First-principles data

At the HSE06 hybrid DFT level, CsHg(CO3)2 in No. 15 shows a calculated bandgap of 0.5 eV.
When CuInSeS (I-42d) is measured, the band gap is 1.25 eV (powder, diffuse reflectance). According to GW (G0W0@HSE06), CuInSeS in No. 9 has a calculated bandgap of 1.3 eV.